compound; space group; case; functional; calculated band gap [eV]; experiment
SrLi4N2; I41/amd, tetragonal; -; HSE06; 1.87; -
Pb2Lu; I4/mmm, tetragonal; no spin; r²SCAN; 0.00; -
FeZn3TeSe3; Pmm2, orthorhombic; -; r²SCAN; 0.56; -
CsCu2Cl3; Cmcm; -; HSE06; 3.70; CsCu2Cl3 (Cmcm): optical gap 4.33 eV (film, 90 K, optical absorption)
WGdRa2O6; P63/mmc, hexagonal; -; HSE06; 2.11; -
CrF2 (chromium difluoride); P21/c, monoclinic; -; PBE0; 4.86; -
AlTlRb2F6; Fm-3m, cubic; -; r2SCAN0; 7.56; -
ordered ZnSnSb0.5P1.5; R3m, rhombohedral; -; HSE06; 0.00; -
GaPt3Zr5; P63/mcm, hexagonal; -; r²SCAN; 0.00; -
CdTe2; Pa-3, cubic; -; HSE06; 1.06; CdTe2 (Pa-3): band gap 1.08 eV (film, indirect gap)
BeYNS; P63mc, hexagonal; -; r2SCAN+rVV10; 3.82; -
AuCsSb; Cmce, orthorhombic; -; HSE06 with spin-orbit coupling; 1.13; -